Calculated properties

1. Li₂ReCl₆ in P-31m, #162: DFT-HSE06 (remark: not the ground state) largest single-site spin moment (m_max) 2.142 Bohr magnetons
2. NbCdI4 in C2/m, +2.25% shear strain between [001] and [010]: r2SCAN+D3(BJ) average nearest-neighbour interatomic distance 2.851 Å, shortest Cd–neighbor distance in the first coordination shell 3.007 Å, maximum distance from Cd to its first-shell neighbors 3.070 Å
3. ZrTi₃Co₂Ni₂Ge₄ in Pm, #6, at 3 gigapascals: r2SCAN+rVV10 mean atomic volume 14 Å^3/atom
4. C₃₄H₄₂N₆NiS₄ in P-1, #2, at 3 gigapascals: DD-r2SCANH calculated minimum direct energy gap 2.120 eV
5. Zn₆Hg₂S₆TeSe in Imm2, #44, biaxially strained by +1.6% in the (001) plane: DFT-HSE06 unit-cell parameter a 8.134 Å, b lattice parameter 8.156 Å, unit-cell edge length c 11.14 Å, theoretical density 5.356 g/cm^3, average nearest-neighbour interatomic distance 2.405 Å, shortest Te–neighbor distance in the first coordination shell 2.602 Å
6. scandium sesquisulfide in R-3m, #166: HSE06+D3 calculated minimum direct energy gap 3.324 eV, median photon energy of the optical transitions 6.049 eV [observed: Sc2S3 (Fddd): band gap = 2.53 eV (powder, diffuse reflection spectroscopy)]
7. C₄F₄S₃ in P-1, #2: r2SCAN+D3(BJ) calculated energy band gap 2.4 eV
8. MnNi₅ in Cmmm, #65: DFT-PBEsol magnetization M 1.0 μ_B/atom
9. tin(II) selenide in F-43m, #216: DFT (LDA) formation energy per atom -0.1 eV atom⁻¹ [observed: SnSe (Pnma): formation enthalpy = -21.7 kcal/mol (298 K, hot-zone calorimetry)]
10. UNiSb2 in P4/nmm: BEEF-vdW (remark: not the ground state) average DOS within approximately ±0.2 eV of the Fermi level 1.296 states/eV per atom, spin polarization around the Fermi energy 58.16 %, largest single-site spin moment (m_max) 2.194 Bohr magnetons
11. Cs2CuAuCl2Br4 in I4/mmm, -2% uniaxial strain along [100]: DFT-PBEsol elastic strain energy 0.819 meV/atom, σ (uniaxial, tension positive) -0.425 GPa
12. Hg₄S₂SeTe in P-4m2, #115: DFT (LDA) mean atomic volume 28 Å^3/atom
13. Ta3Cr3C2N4 in P3m1: MS-B86bl mean atomic volume 10 Å^3/atom
14. Ag₃Cd₂AsO₆ in C2/m, #12: DFT-PBEsol formation energy per atom -0.8 eV atom⁻¹
15. YV₂Al₄ in I4/mmm, #139: DFT-PBEsol mean atomic volume 16 Å^3/atom
16. Cs₂Eu₂PAs in P4mm, #99: MACE-MPA-0 (machine-learned potential) formation energy per atom -0.7 eV atom⁻¹
17. AlSb in R-3m: DFT-PBEsol average DOS within approximately ±0.2 eV of the Fermi level 0.527 states/eV per atom, average band velocity magnitude at E_F 13.37 10⁵ m/s
18. Ta2MoO8 in Cmm2: DFT-PBEsol calculated minimum direct energy gap 1.604 eV
19. Cr₆CoAl in P4/mmm, #123: SevenNet-l3i5 (machine-learned potential) C44 6.42 GPa, polycrystalline Poisson's ratio ν (Hill average) 0.463, v_L (polycrystal) 5.490 km s⁻¹, polycrystalline transverse sound velocity 1.443 km s⁻¹, Debye characteristic temperature from elastic data 212.8 K
20. PtCu₆Ge in P-6m2, #187: DFT-r2SCAN mean atomic volume 12 Å^3/atom
21. aluminium nitride in F-43m, #216, strained +3% in shear between [110] and [001]: DFT-r2SCAN calculated energy band gap 3.8 eV [observed: unstrained AlN (zincblende, F-43m): band gap = 5.4 eV (298 K)]
22. Pb₂Sn₂Se₃Te in P4mm, #99: DFT-HSE06 calculated minimum direct energy gap 0.683 eV
23. Cs₂BiF₆ in Fm-3m, #225: r2SCAN+rVV10 (remark: doubtful: it includes the strain energy of another functional's geometry) formation energy per atom -2.6 eV atom⁻¹
24. Li₂SrNb₂O₇ in I4/mmm, #139, biaxially strained by -1% in the (001) plane: DFT-r2SCAN elastic strain energy 2.612 meV/atom, mean biaxial stress (tension positive) -3.442 GPa
25. BAl₂N₂As in P3m1, #156: DFT-PBEsol formation energy per atom -0.9 eV atom⁻¹
26. CoNi3Al2 in P4mm: MACE-MPA-0 (machine-learned potential) modulus of rigidity (Hill average) 59.27 GPa, Young's modulus E in the Hill approximation 157.9 GPa, C11 208.4 GPa, C12 121.0 GPa, C13 147.8 GPa, C33 163.9 GPa
27. LaAu₆Si₂ in P4/mmm, #123, biaxially strained by -1.6% in the (001) plane: DFT-HSE06 (remark: doubtful) elastic strain energy 1.286 meV/atom
28. YV₂Co₂ in I4/mmm, #139: DFT-r2SCAN (remark: doubtful: it includes the strain energy of another functional's geometry) formation energy per atom -0.1 eV atom⁻¹
29. orthorhombic TaNi₃, biaxially strained by -1% in the (001) plane: OFR2 average DOS within approximately ±0.2 eV of the Fermi level 0.606 states/eV per atom
30. As₄GeS₈ in F-43m, #216, at 4.5 gigapascals: DFT-HSE06 (remark: doubtful: two programs disagree under PBEsol) calculated energy band gap 1.5 eV
31. WSSe in P3m1, +0.75% biaxial strain in the (0001) plane: rev-vdW-DF2 calculated minimum direct energy gap 0.637 eV [observed: WSSe (alloy, P63/mmc): optical gap = 1.77 eV (1 layer, micro-photoluminescence peak)]
32. Ca₃CoO in Pm-3m, #221: DFT-PBEsol (remark: doubtful) modulus of rigidity (Hill average) 32.86 GPa, Young's modulus E in the Hill approximation 81.15 GPa, C11 92.45 GPa, polycrystalline Poisson's ratio ν (Hill average) 0.235, v_L (polycrystal) 5.453 km s⁻¹, polycrystalline transverse sound velocity 3.211 km s⁻¹